Calculated properties

Sc₃Ti₄MoN₈ (R3̄m) by r2SCAN => formation energy per atom -1.8 eV atom⁻¹
BaGa₄O₇ (P3̄1c) by r2SCAN => bulk modulus B0 150 GPa
Sb₃₂O₄₇Te (P1) by r²SCANh => calculated band-gap energy 3.0 eV
AgZn2AlTe4 (I-42m), interstitial H by r²SCAN+rVV10, against HSE06's band edges => donor energy level below the bottom of the conduction band 1.18 eV, acceptor ionization energy ΔEA from the valence band edge 0.89 eV, deepest defect level measured from the nearest band edge 0.89 eV
YZr2N (Cmmm) by r2SCAN => atomic volume 20 Å3/atom
B1 CaSe by r2SCAN => net magnetic moment μ 0.0 μB per atom
Gd8CuGa7O24 (P21/c), (10-1) surface by r2SCAN => surface energy per unit area 1.6 J m-2
Zr₄Ni₅Sn₄ (P4̄3m) by r2SCAN (remark: the magnetic order is undecided) => largest atomic magnetic moment 0.16 μ_B, magnetisation μ0M 0.01 T, absolute value of the spin polarization at EF 62 %, magnetic energy difference ΔE = E_other − EFM (lowest-energy other order) 4 meV per magnetic atom
LaCdB₅O₁₀ (P2₁/c) by r2SCAN => formation energy per atom -2.7 eV atom⁻¹
r-BS (R-3m) by rev-vdW-DF2 => formation energy per atom -0.5 eV atom⁻¹
GdIn₇Se₂₀(001) slab (P1) by r²SCAN+rVV10 => surface energy per unit area 0.2 J m-2
Ho₂ZrRu₂Si₃ (Cmcm) by r2SCAN (remark: 4f moments left out) => net magnetic moment μ 0.0 μB per atom
Hf5Pt2Cu3In3Sn2 (R3m), neutral Cu vacancy by r²SCAN+rVV10 => total magnetic moment change ΔM upon vacancy formation 0.00 μ_B
Si3SbAs3 (C2/m) by r²SCAN+D4 => modulus of rigidity (G) 20 GPa, elastic modulus 48 GPa
Nb₂SiTe₄ (P2₁/c) by HSE06 => calculated band-gap energy 0.3 eV; vs expt.: band gap = 0.3 eV (monoclinic layered, single crystal, 77 K, ARPES)
Ti7In2Ga2B8 (Pmn21) by PBEsol => modulus of rigidity (G) 101 GPa, elastic modulus 251 GPa